First-principles data

Crystal  Symmetry  Case  measured  Theory  Remark  Result
trigonal BaLaPd<sub>2</sub>Sb<sub>2</sub>  P-3m1  -  -  r2SCAN  -  electronic DOS in a window of about ±0.2 eV centered on the Fermi energy 0.297 states/eV per atom
MgHg2ZnTe4  P3m1  Ag substituting for Zn, 1 in 4  -  r2SCAN  -  theoretical maximum gap around the Fermi energy 0.489 eV; theoretical highest occupied to lowest unoccupied eigenvalue gap 0.000 eV
(11-20) rhombohedral Ni<sub>3</sub>CuAl<sub>3</sub> surface  R3m  thickness t = 4.0 Å  -  LDA  -  electronic DOS in a window of about ±0.2 eV centered on the Fermi energy 1.044 states/eV per atom; spin polarization ratio near the Fermi energy -38.65 %; largest single-site spin moment (m<sub>max</sub>) 0.649 μB
Ca4PoTe3  Pm-3m  -  -  GAM  -  static dielectric constant ε<sub>0</sub> 16.4
BaSi2  P4332  -  BaSi2 (Pnma): formation enthalpy = -140 kJ/mol (powder, Knudsen effusion vapour pressures)  PET-OMat-S (machine-learned potential)  -  formation energy -0.30 eV/atom
rhombohedral BaNiGe<sub>2</sub>  R-3m  -  -  HSEsol+SOC  -  electronic DOS in a window of about ±0.2 eV centered on the Fermi energy 0.328 states/eV per atom; mean Fermi velocity ⟨v<sub>F</sub>⟩ 6.546 10⁵ m/s
cubic Ba<sub>2</sub>ScSbO<sub>6</sub>  Fm-3m  Sn at the Sb position, 1 out of 4  undoped Ba2ScSbO6 (Fm-3m): band gap = 4.2 eV (powder, diffuse reflectance)  HSE06  doubtful: the moment doesn't fit the electron count, so bands are partly filled on this k-mesh  theoretical maximum gap around the Fermi energy 4.998 eV; theoretical highest occupied to lowest unoccupied eigenvalue gap 0.000 eV; total magnetization of the cell 0.500 μB; largest single-site spin moment (m<sub>max</sub>) 0.066 μB
(010) orthorhombic Fe<sub>3</sub>Ni surface  Immm  thickness t = 9.8 Å  -  r2SCAN  -  E<sub>vac</sub> − E<sub>F</sub> 4.76 eV
tetragonal bismuth oxytelluride  I4/mmm  Pt at the Bi position, 1 out of 10  -  r2SCAN  -  substitutional energy 1.00 eV
(11-20) trigonal ordered Zr<sub>0.5</sub>Ti<sub>0.5</sub>As surface  P-3m1  thickness t = 7.4 Å  -  SevenNet-l3i5 (machine-learned potential)  -  E<sub>surf</sub> 1.20 J/m^2
monoclinic Ga<sub>2</sub>Al<sub>2</sub>AsSb<sub>3</sub>  Cm  neutral Al-on-Ga antisite defect (site 4 of 4), 48-site supercell  -  HSEsol  -  theoretical highest occupied to lowest unoccupied eigenvalue gap 0.189 eV
tetragonal Rb<sub>2</sub>NiCl<sub>5</sub>  I4mm  -  -  PBEsol  -  formation energy -1.33 eV/atom
trigonal Ta<sub>3</sub>W<sub>4</sub>Mo<sub>2</sub>  P-3m1  neutral Mo vacancy defect, 36-site supercell  -  PBEsol  -  electronic DOS in a window of about ±0.4 eV centered on the Fermi energy 0.629 states/eV per atom
(110) tetragonal La<sub>5</sub>NS<sub>4</sub> surface  I4/mmm  thickness t = 11.5 Å  -  r2SCAN+rVV10  -  E<sub>surf</sub> 0.71 J/m^2
Ti4WRu3  P4/mmm  Ta substituting for Ti (8-fold site), 1 in 16  -  r2SCAN+rVV10  -  substitutional energy 0.48 eV
A-site-ordered perovskite SrFe<sub>4</sub>Cu<sub>3</sub>O<sub>12</sub>  -  -  -  r2SCAN  doubtful  electronic DOS in a window of about ±0.4 eV centered on the Fermi energy 0.239 states/eV per atom; spin polarization ratio near the Fermi energy 13.17 %; largest single-site spin moment (m<sub>max</sub>) 3.270 μB
Pt9AuCu2  P4/mmm  neutral Au vacancy, 48-atom cell  -  PBEsol  -  electronic DOS in a window of about ±0.4 eV centered on the Fermi energy 0.914 states/eV per atom
(11-20) rhombohedral Na<sub>3</sub>LaCl<sub>6</sub> surface  R-3  thickness t = 10.5 Å  -  HSE12s  doubtful: it includes the strain energy of another functional's geometry  E<sub>surf</sub> 0.27 J/m^2
rhombohedral HfSeH<sub>2</sub>  R-3m  two-dimensional (2D) nanosheet, 2-layer  -  TASK  -  harmonic mean of the directional hole effective masses 0.433 m_0
PdNiIn4  Fmmm  -  -  HISS  -  electronic DOS in a window of about ±0.4 eV centered on the Fermi energy 0.325 states/eV per atom
cubic BaFeAl<sub>3</sub>  Pm-3m  Os at the Fe position, 1 out of 7  -  r2SCAN  -  lattice parameter along the a axis 4.707 Å; average nearest-neighbor distance at the 6-coordinate dopant site 2.455 Å; lattice volume change on a per-atom basis 1.368 %
rhombohedral Pb<sub>4</sub>SO<sub>7</sub>  R3  -  Pb4SO7 (phase not stated): formation enthalpy = -388.8 kcal/mol (298 K)  PBEsol  -  formation energy -0.69 eV/atom
WC-type zirconium monotelluride  -  Se at the Te position, 1 out of 18  -  r2SCAN+D3(BJ)-ATM+SOC  -  electronic DOS in a window of about ±0.4 eV centered on the Fermi energy 0.223 states/eV per atom
(11-20) hexagonal YTlSeTe surface  P-6m2  thickness t = 4.2 Å  -  mBEEF  -  theoretical E<sub>g</sub>^dir 2.602 eV
(110) cubic MgLaAgIn surface  F-43m  thickness t = 5.1 Å  -  r2SCAN+SOC  -  E<sub>vac</sub> − E<sub>F</sub> 3.27 eV
La6Ir2CoAu  R3  -  -  MGGAC  -  electronic DOS in a window of about ±0.4 eV centered on the Fermi energy 0.808 states/eV per atom
(110) tetragonal HfTiMoNi surface  P4mm  thickness t = 6.7 Å  -  vdW-DF-C09  -  E<sub>vac</sub> − E<sub>F</sub> 3.93 eV
orthorhombic Ti<sub>4</sub>O  Pmmm  neutral O vacancy defect (site 1 of 3), 30-site supercell  -  r2SCAN  doubtful: the average over energy may be far from the value at the Fermi level itself, and can even change the other way  electronic DOS in a window of about ±0.4 eV centered on the Fermi energy 0.710 states/eV per atom
monoclinic Ag<sub>4</sub>Hg<sub>2</sub>Sn<sub>2</sub>Se<sub>7</sub>S  Pm  -  -  r2SCAN  -  theoretical density 6.192 g/cc; average nearest-neighbor distance 2.557 Å; lattice parameter along the a axis 7.055 Å; lattice parameter b 8.449 Å; cell length c 7.446 Å; conventional-cell β 90.39 deg
orthorhombic ZrSnSe<sub>4</sub>  Pmn2<sub>1</sub>  Nb at the Zr position, 1 out of 4  -  rVV10  -  substitutional energy 1.36 eV
SrPbSe2  P4/mmm  (110) surface, 9.2 Å film  -  HSE06  -  E<sub>vac</sub> − E<sub>VBM</sub> 4.52 eV
(110) tetragonal Rh<sub>2</sub>AgZn<sub>3</sub> surface  P4/mmm  thickness t = 8.6 Å  -  PBEsol  -  electronic DOS in a window of about ±0.2 eV centered on the Fermi energy 0.438 states/eV per atom